| compound | symmetry | case | theory | remark | result | lab value |
|---|---|---|---|---|---|---|
| ordered Ba0.5Sr0.5Au2AgZn2 | C2/m | at 1.5 GPa | HSE06 hybrid DFT | - | volume 21 Å³ per atom | - |
| YScO3 | Imma | - | DFT-LDA | - | volume 12 Å³ per atom | - |
| zircon LuVO4 | - | +1.6% biaxial strain in the (001) plane | DFT (PBEsol) | without LO-TO splitting | highest zone-center phonon 888 cm⁻¹ | unstrained LuVO4 (I41/amd): highest zone-centre phonon = 899 cm⁻¹ (Raman) |
| SrAuSb | P-6m2 | - | PET-MAD-S 1.6 (machine-learned potential) | - | bulk modulus 52 GPa | - |
| Co5Al2In | I4/mmm | - | MACE-MPA-0 (machine-learned potential) | - | elastic Debye temperature 468.6 K | - |
| Ta2SiC | Immm | - | HSE06 hybrid DFT | - | density of states within about 0.2 eV of the Fermi level 0.198 states/eV per atom; mean Fermi velocity 6.658 10⁵ m/s | - |
| LaGaOSe2 | Pca21 | - | HSE06 hybrid DFT | - | calculated smallest direct gap 2.607 eV | - |
| Zr3AlC2 | P63/mmc | on the lattice of Ti3AlC2 | HISS | - | density of states within about 0.4 eV of the Fermi level 0.210 states/eV per atom | - |
| Mg2Sc2MoWO8 | C2/m | +1.5% uniaxial strain along [010] | HSE06 hybrid DFT | not the ground state | lattice constant a 10.53 Å; lattice constant b 6.408 Å; lattice constant c 5.824 Å; density 5.526 g/cm³; mean distance to the nearest neighbour 2.016 Å; shortest distance from O to its first shell of neighbours 1.960 Å | - |
| PbSi7C2Ge6 | Imm2 | +1.6% uniaxial strain along [001] | MACE-MPA-0 (machine-learned potential) | - | volume 20 Å³ per atom | - |
| Ti4Si3Pd | P4/mmm | - | optB88-vdW | - | density of states within about 0.2 eV of the Fermi level 0.747 states/eV per atom | - |
| TlCdFBr2 | P21/m | -1% biaxial strain in the (001) plane | rVV10 | - | volume 27 Å³ per atom | - |
| InGa4AlP6 | P3m1 | - | TASK | - | electron effective mass 0.22 electron masses | - |
| ordered Hf0.25Ti0.75C | Cmmm | - | HSE06 hybrid DFT | - | calculated band gap 0.0 eV | - |
| ordered AlP0.8Sb0.2 | I-4m2 | - | r2SCAN meta-GGA | - | hole mass (harmonic mean over directions) 0.387 m_e | - |
| AgNi7 | P4/mmm | on the lattice of AgCu7 | vdW-DF-cx | - | density of states within about 0.2 eV of the Fermi level 1.672 states/eV per atom; spin polarisation near the Fermi level -76.78 %; largest spin moment on one atom 0.639 μB | - |
| ordered Cd0.6Zn0.4Se0.6S0.2Te0.2 | Cm | -1% uniaxial strain along [010] | r2SCAN meta-GGA | - | volume 26 Å³ per atom | - |
| ordered Mg0.5Zn0.5TlF3 | Fm-3m | - | DFT (PBEsol) | - | formation energy -2.4 eV per atom | - |
| FeSi | Pm-3m | at 9 GPa | GW (G0W0@PBEsol) | - | density of states within about 0.2 eV of the Fermi level 0.071 states/eV per atom | - |
| SrNb2Se6 | C2/m | - | r2SCAN meta-GGA | - | formation energy -1.0 eV per atom | - |
| LT-ZrMo2O8 | - | +2% uniaxial strain along [001], other dimensions held | DFT (PBEsol) | - | energy relative to the unstrained cell 2.362 meV/atom; uniaxial stress, positive in tension 1.958 GPa | - |
| TiTaAgAl5 | P4/mmm | - | SevenNet-l3i5 (machine-learned potential) | - | bulk modulus 120 GPa | - |
| Mo2RhNi | I4/mmm | - | r2SCAN meta-GGA | - | Drude plasma energy (mean over directions) 6.090 eV; Drude plasma energy (in the basal plane) 6.644 eV; Drude plasma energy (along c) 4.796 eV; resistivity times mean free path, ρλ (mean over directions) 7.488 10⁻¹⁶ Ω m²; resistivity times mean free path, ρλ (in the basal plane) 6.696 10⁻¹⁶ Ω m²; resistivity times mean free path, ρλ (along c) 9.808 10⁻¹⁶ Ω m² | - |
| Ba2TiNbO6 | Fm-3m | at 4 GPa | r2SCAN+D3(BJ)-ATM | - | density of states within about 0.2 eV of the Fermi level 0.212 states/eV per atom | - |
| CaCd2ZnSe4 | R3m | - | WC | - | calculated band gap 0.9 eV | - |
| ZrTiCl6 | Fm-3m | - | DFT-LDA | not the ground state | calculated band gap 0.0 eV | - |
| Nb3VSe2 | P4mm | - | r2SCAN+D3(BJ) | - | density of states within about 0.4 eV of the Fermi level 0.568 states/eV per atom; highest zone-centre vibration of the computed cell 298.3 cm⁻¹ | - |
| Nb4Mo3Pt | Pmmm | - | MACE-MPA-0 (machine-learned potential) | - | lowest optical phonon at the zone centre (negative if imaginary) 80.79 cm⁻¹ | - |
| MgAgBi | P4/nmm | - | PET-MAD-S 1.6 (machine-learned potential) | - | volume 24 Å³ per atom | - |
| SrGeBr6 | Fm-3m | - | r2SCAN meta-GGA | - | formation energy -1.1 eV per atom | - |
| BeZnGeTe4 | I-4 | - | DFT (PBEsol) | - | formation energy -0.2 eV per atom | - |
| Rh2PtIn | P4/mmm | - | N12 | - | volume 15 Å³ per atom | - |